Simulation summary

Mg2SnSiO6 (space group R3); DFT-r2SCAN; mean electron mass 0.40 m_e
Ca$_4$CoCuAg$_2$N$_2$ (space group I4/mmm), on the lattice of Sr4CoCuAg2N2; DFT-r2SCAN; mean distance to the nearest neighbour 2.464 Å; mean distance from the Ca site to its 2 nearest neighbours 2.708 Å
Cu3N (space group Pm-3m), -1.5% uniaxial strain along [111]; MACE-MPA-0 (machine-learned potential); volume 14 Å³/atom; vs measured: unstrained Cu3N (Pm-3m): volume = 13.87 Å³/atom (diffraction)
MgGeAsP (space group I2$_1$2$_1$2$_1$); r2SCAN-L (remark: doubtful); mean electron mass 0.16 m_e
Ba$_3$PdAs$_4$ (space group Immm); DFT (LDA) (remark: doubtful: it includes the strain energy of another functional's geometry); energy of formation -0.9 eV/atom
ordered Mg$_{0.75}$Hg$_{0.25}$O (space group C2/m); PET-MAD-S 1.6 (machine-learned potential) (remark: without LO-TO splitting); top optical phonon 544 cm-1
KGaC (space group P63/mmc); SevenNet-l3i5 (machine-learned potential); highest zone-centre vibration of the computed cell 675.5 cm⁻¹
Sc$_3$CoIn$_2$ (space group P4/mmm); DFT-PBEsol; transverse speed of sound in a polycrystal 2.552 km/s; elastic Debye temperature 316.4 K